First-principles data

With MEAM (force field), we obtain for Ag$_{2}$Cu$_{5}$ [I4/mmm] (remark: doubtful: it relaxed to a cell whose proportions differ from the given one's by over 8%) an atomic volume of 13.2 A^3/atom.
Calculations on Cr$_{3}$FeCo$_{8}$ [Cm] with MACE-MPA-0 (machine-learned potential) yield an atomic volume of 10.8 A^3/atom.
With r2SCAN meta-GGA, we obtain for ordered Mg$_{0.75}$Zn$_{0.25}$O [P4/nmm] an atomic volume of 9.4 A^3/atom.
Calculations on Ir$_{2}$S$_{3}$ [Pbcn] with PET-OMAD-S+D3(BJ) (machine-learned potential) yield an atomic volume of 15.1 A^3/atom.
With MACE-MPA-0 (machine-learned potential), we obtain for GeSiCSn [Pmm2] an atomic volume of 18.8 A^3/atom.
Calculations on GdY$_{2}$Ag$_{3}$In$_{3}$ [Amm2] with DFT (PBEsol) yield an atomic volume of 22.6 A^3/atom.
Calculations on pyroxene SrCoGe$_{2}$O$_{6}$ with HSE06 hybrid DFT yield an atomic volume of 12.7 A^3/atom.
Calculations on Ir$_{3}$B$_{2}$ [Fdd2] with DFT (PBEsol) yield an atomic volume of 11.7 A^3/atom.
Calculations on La$_{2}$NiS [Cmcm] with DFT (PBEsol) yield an atomic volume of 23.8 A^3/atom.
Calculations on YScTa$_{2}$O$_{8}$ [C2] with MACE-MPA-0 (machine-learned potential) yield an atomic volume of 12.0 A^3/atom.
With DFT (PBEsol), we obtain for BaCaSnSb2 [C2] an atomic volume of 31.9 A^3/atom.
Calculations on ordered Sr$_{4}$Te$_{1.5}$Se$_{1.5}$ [C2/m] with PET-OMAD-S (machine-learned potential) yield an atomic volume of 36.8 A^3/atom.
With DFT (PBEsol), we obtain for Mg$_{3}$AuZn$_{2}$ [P4/mmm] an atomic volume of 17.3 A^3/atom.
With PET-OMat-S (machine-learned potential), we obtain for RhPtCu4 [P4/mmm] an atomic volume of 12.9 A^3/atom.
With r2SCAN+D3(BJ)-ATM, we obtain for CdZn4S3Te2 [Imm2] an atomic volume of 23.8 A^3/atom.
Calculations on MnCoCdSi [P4mm] with MACE-MPA-0 (machine-learned potential) yield an atomic volume of 13.7 A^3/atom.
With r2SCAN meta-GGA, we obtain for NiAs-type MgTe an atomic volume of 26.3 A^3/atom. Experimentally, MgTe (P63mc) has a volume of 32.42 Å³/atom (diffraction).
Calculations on Ta2MnCuPt12 [I4/mmm] with r2SCAN meta-GGA yield an atomic volume of 15.2 A^3/atom.
With r2SCAN meta-GGA, we obtain for TlSeO$_{2}$F [P2$_{1}$/m] an atomic volume of 19.7 A^3/atom.
Calculations on Ga$_{5}$Sb$_{2}$AsSe$_{3}$ [Pmm2] with PET-OMAD-S (machine-learned potential) yield an atomic volume of 26.5 A^3/atom.
Calculations on Ag$_{2}$MoTe$_{4}$ [P-42m] with rev-vdW-DF2 yield an atomic volume of 31.7 A^3/atom.
With PET-OMat-S (machine-learned potential), we obtain for Ca2MoWO8 [P2/c] an atomic volume of 13.5 A^3/atom.
With DFT (PBEsol), we obtain for InGa7 [I4/mmm] an atomic volume of 18.8 A^3/atom.
Calculations on La8Bi2As3PTe2 [C2/m] with r2SCAN meta-GGA yield an atomic volume of 32.2 A^3/atom.